First-principles data

[RPBE] CrNi23Sn8(001) surface (Amm2, orthorhombic): RPBE adsorption energy of C = 1.71 eV, RPBE adsorption energy of O = -0.23 eV, RPBE adsorption energy of C relative to that of O = 1.93 eV
[DFT-HSE06] CaAl2P2 (P6_3/mmc, hexagonal): calculated energy gap = 0.8 eV
[DFT-HSE06] PbCdTeO6 (P-31c, trigonal): calculated energy gap = 0.6 eV
[DFT-HSE06] Cs2MgSiS4 (C2, monoclinic): magnetization M = 0.0 μB/atom
[r2SCANh] CuMg23Cd7GaO32 (P1, triclinic): ρ = 4.08 g/cm^3
[DFT-r2SCAN] Cs3LuAs2 (Ibam): G = 8 GPa, Young's modulus of elasticity = 20 GPa
[DFT-r2SCAN] Pd5Sb (Cmmm, orthorhombic): magnetization M = 0.0 μB/atom
[DFT-r2SCAN] CaLaCu4 (P6/mmm), (0001) surface: γ_surf = 0.9 J m-2
[DFT-r2SCAN] Li17Si12 (I-43m, cubic): formation energy per atom = -0.2 eV per atom
[DFT-r2SCAN] cubic BSb: mean atomic volume = 18 Å^3/atom
[RPBE] Zr2RhPt7(010) surface (Cmmm, orthorhombic): RPBE adsorption energy of H = -0.34 eV, E_ads of OH (RPBE) = 0.63 eV, RPBE adsorption energy difference ΔE_H − ΔE_OH = -0.97 eV
[DFT-r2SCAN] LiSn4S8(110) surface (F-43m, cubic): γ_surf = 0.2 J m-2
[evGW0] SO2 (Aea2, orthorhombic): calculated energy gap = 6.9 eV
[a hybrid's calculation of manganese's light (HSE06 ΔSCF on r2SCAN+U's structure, scaled to measurement)] ilmenite-type ZnGeO3: emission energy Eem of Mn²⁺ = 1.9 eV
[DFT-r2SCAN] Co2Ir(0001) surface (P-3m1, trigonal): meta-GGA (r2SCAN) adsorption energy for *H = -0.28 eV, meta-GGA (r2SCAN) adsorption energy for *S = -1.39 eV, hydrogen adsorption energy minus sulfur adsorption energy with the r2SCAN meta-GGA functional = 1.11 eV
[DFT-r2SCAN] Y3Si (Pnma, orthorhombic): bulk elastic modulus = 58 GPa
[optB88-vdW] Sb9Te4 (R-3m, rhombohedral): magnetization M = 0.0 μB/atom
[DFT-r2SCAN] ThAl4C4 (I4, tetragonal): mean atomic volume = 13 Å^3/atom
[DFT-r2SCAN] Mg13Cu15Be5 (Cm, monoclinic): calculated energy gap = 0.0 eV
[DFT-r2SCAN] Ba2AlNbO6 (P6_3/mmc, hexagonal): bulk elastic modulus = 157 GPa
[DFT-r2SCAN] Sc3Sb2 (P4/nmm, tetragonal): formation energy per atom = -1.0 eV per atom
[r2SCAN+U] V3O4 (P1, triclinic): magnetization M = 0.0 μB/atom
[DFT-r2SCAN] calcite LuBO3 (R-3c): self-trapping energy of the hole polaron = 0.53 eV, depth of the hole polaron level = 1.57 eV
[the study of adsorption in HSE06 (starting from r2SCAN's structures)] Ba2SrIn2O6 (I4/mmm), (001) surface, slab: large: CO adsorption energy (HSE06) = -0.63 eV